First-principles data

compound, symmetry, case, lab value, functional, remark, result
orthorhombic Pb2CdS3, "Cmcm, no. 63", "(001) face, 8.7-Å-thick slab", -, r²SCAN+SOC, doubtful: it includes the strain energy of another functional's geometry, surface energy γ 0.3 J m⁻²
monoclinic TaWMo2S8, "Pm, no. 6", "neutral tungsten-on-molybdenum antisite defect (WMo) (site 2 of 2), 24-atom supercell", -, rev-vdW-DF2, -, average DOS within approximately ±0.4 eV of the Fermi level 0.243 states/eV per atom
monoclinic NbW3Co3NiGe4, "Pm, no. 6", -, -, r²SCAN+rVV10, -, formation enthalpy -0.1 eV atom⁻¹
alpha-RbN3, I4/mcm, "Ra substituting for Rb, 1 in 8", -, BEEF-vdW, doubtful, net magnetic moment of the simulation cell (spin only) 0.005 Bohr magnetons; largest atomic spin magnetic moment 0.000 Bohr magnetons
cubic TiCu3S4, "P-43m, no. 215", -, -, DFT-LDA, -, average DOS within approximately ±0.4 eV of the Fermi level 0.711 states/eV per atom
tetragonal V2RhPd2, "I4/mmm, no. 139", "(110) face, 5.7-Å-thick slab", -, r2SCAN meta-GGA, -, average distance from each atom to its closest neighbor 2.552 angstrom; film thickness (nucleus to nucleus) 3.989 angstrom; shortest interatomic distance 2.467 angstrom
hexagonal Mg2FeGa3, "P6_3/mmc, no. 194", "(10-10) face, 9.0-Å-thick slab", -, r2SCAN meta-GGA, -, computed band gap 0.0 eV
SrMg2WN4, Pmn21, "neutral N vacancy (3-fold site), 32-atom cell", -, HSE06 hybrid DFT, -, net magnetic moment of the simulation cell (spin only) 1 Bohr magnetons; largest atomic spin magnetic moment 0.214 Bohr magnetons
monoclinic CaMgHg2Zn3S7, "Cm, no. 8", -, -, DFT (PBEsol), -, hole effective mass (harmonic mean over directions) 0.490 m₀; mixing energy relative to Mg2Hg2Zn3S7 and Ca2Hg2Zn3S7 in the Cm structure 4.052 meV/atom
orthorhombic Rb3NbSe2Te2, "Fmm2, no. 42", -, -, DFT (PBEsol), -, mean atomic volume 39 Å3/atom
monoclinic MgZn7Se2Te6, "Cm, no. 8", -, -, r2SCAN meta-GGA, -, lattice parameter a 14.20 angstrom; unit-cell edge length b 4.273 angstrom; c lattice constant 14.78 angstrom
CoCu5Al4, C2/m, "neutral Cu vacancy (next to 6 Al and 4 Cu), 30-atom cell", -, BEEF-vdW, -, average DOS within approximately ±0.4 eV of the Fermi level 0.526 states/eV per atom; degree of spin polarisation around E_F -28.96 %; net magnetic moment of the simulation cell (spin only) 3.274 Bohr magnetons; largest atomic spin magnetic moment 1.085 Bohr magnetons
Ta3Mo, I4/mmm, "(100) surface, 11.5 Å film", -, HSE06 hybrid DFT, doubtful: it includes the strain energy of another functional's geometry, surface energy γ 2.7 J m⁻²
Hf6MnSn2, P-62m, "Ga substituting for Sn, 1 in 6", -, r2SCAN meta-GGA, doubtful, ΔE_sub -0.1 eV
orthorhombic Ti3Co, "Imm2, no. 44", "(100) face, 8.6-Å-thick slab", -, vdW-DF3-opt2, -, work function Φ 3.9 eV
monoclinic ZrVSe4, "P2/m, no. 10", "arsenic atom occupying a selenium lattice site (As(Se)) (next to 1 V and 2 Zr), 12.5% As doping", -, r2SCAN meta-GGA, -, average DOS within approximately ±0.4 eV of the Fermi level 0.404 states/eV per atom; degree of spin polarisation around E_F 50.22 %; net magnetic moment of the simulation cell (spin only) 1.464 Bohr magnetons; largest atomic spin magnetic moment 1.472 Bohr magnetons
trigonal AgCu3Al2, "P3m1, no. 156", "(11-20) face, 8.2-Å-thick slab", -, optPBE-vdW, doubtful: it includes the strain energy of another functional's geometry, surface energy γ 1.1 J m⁻²
rhombohedral CdZnSSe, "R3m, no. 160", "neutral sulfur-site vacancy (VS) (site 3 of 4), 48-atom supercell", "Cd0.5Zn0.5S0.5Se0.5 (wurtzite, P63mc): band gap = 2.43 eV (film, 300 K, optical transmission)", DFT-LDA, -, computed largest gap near E_F 0.424 eV; computed E_gap (HOMO-LUMO) 0.424 eV
tetragonal Y2NiAl4Si2, "I4/mmm, no. 139", "neutral nickel-on-silicon antisite defect (NiSi), 36-atom supercell", -, HSE06 hybrid DFT, -, average DOS within approximately ±0.4 eV of the Fermi level 0.273 states/eV per atom
orthorhombic Pt3Ge2, "Cmcm, no. 63", "tantalum atom occupying a germanium lattice site (TaGe) (7-fold site), sublattice concentration 1/12", -, r2SCAN meta-GGA, -, lattice parameter a 3.512 angstrom; unit-cell edge length b 12.21 angstrom; c lattice constant 7.647 angstrom; avg. dopant–NN distance (7 neighbors) 2.599 angstrom; relative change in volume per atom 1.109 %
trigonal Cd4Hg2Se3Te3, "P3m1, no. 156", "silver atom occupying a mercury lattice site (AgHg) (next to 1 Se and 3 Te), sublattice concentration 1/6", -, OFR2, "doubtful: the moment doesn't fit the electron count, so bands are partly filled on this k-mesh", net magnetic moment of the simulation cell (spin only) 0.555 Bohr magnetons; largest atomic spin magnetic moment 0.058 Bohr magnetons
tetragonal MoPt3, "P4/mmm, no. 123", -, -, HSE06 hybrid DFT, -, average DOS within approximately ±0.4 eV of the Fermi level 0.625 states/eV per atom
Mg2GeO4, Fd-3m, "Ga substituting for Ge, 1 in 8", -, HSE06 hybrid DFT, doubtful: it includes the strain energy of another functional's geometry, ΔE_sub 3.1 eV
hexagonal La6CoZn2, "P-62m, no. 189", "cadmium atom occupying a zinc lattice site (CdZn), sublattice concentration 1/6", -, r²SCAN+SOC, -, average DOS within approximately ±0.4 eV of the Fermi level 1.119 states/eV per atom
tetragonal PtRh2S4, "I4_1/amd, no. 141", "neutral interstitial xenon (Xe(i)), 28-site supercell, all Δμ = 0 relative to the elemental phases", -, SCAN, doubtful: it includes the strain energy of another functional's geometry, ΔE_f 7.4 eV
ZrSn4S2Se8, P3m1, "P substituting for Se (site 5 of 8), 1 in 24", -, r²SCAN+D3(BJ), -, lattice parameter a 3.796 angstrom; c lattice constant 30.58 angstrom; avg. dopant–NN distance (3 neighbors) 2.580 angstrom; relative change in volume per atom -0.310 %
monoclinic Ta2Nb4Si5, "C2/c, no. 15", "zirconium atom occupying a tantalum lattice site (ZrTa), sublattice concentration 1/8", -, r2SCAN meta-GGA, -, lattice parameter a 9.480 angstrom; unit-cell edge length b 16.78 angstrom; c lattice constant 5.227 angstrom; avg. dopant–NN distance (8 neighbors) 2.677 angstrom; relative change in volume per atom 0.697 %
CoNi3Cu2, P4mm, "(110) surface, 5.2 Å film", -, r2SCAN meta-GGA, -, net magnetization 0.7 μB/atom
rhombohedral Ba2AgSi, "R3m, no. 160", "(11-20) face, 6.8-Å-thick slab", -, DFT-LDA, doubtful: it includes the strain energy of another functional's geometry, surface energy γ 0.7 J m⁻²
Ga4P3Sb, I-42m, "Si substituting for P (site 2 of 2), 1 in 12", -, PBEsol+D3(BJ), doubtful, net magnetic moment of the simulation cell (spin only) 0.147 Bohr magnetons; largest atomic spin magnetic moment 0.044 Bohr magnetons
Ti3NbFe2, P4/mmm, "(110) surface, 6.2 Å film", -, HSE06 hybrid DFT, -, work function Φ 4.3 eV
cubic Cu3BiS4, "P-43m, no. 215", -, -, r2SCAN meta-GGA, -, lattice parameter a 5.449 angstrom; D_calc 5.419 g/cm³; average distance from each atom to its closest neighbor 2.330 angstrom; mean bond length at the Bi site for 4-fold coordination 2.594 angstrom